Simulation summary

compound, space group, system, method, volume [Å³ per atom], expt.
Al1 Cu1 In1 Ti1, "P4mm, #99", -, PBE, 17, -
zinc-blende BP, F-43m, -4.5% uniaxial strain along [111], PET-OMat-S (machine-learned potential), 11, unstrained BP (F-43m): volume = 11.77 Å³/atom (diffraction)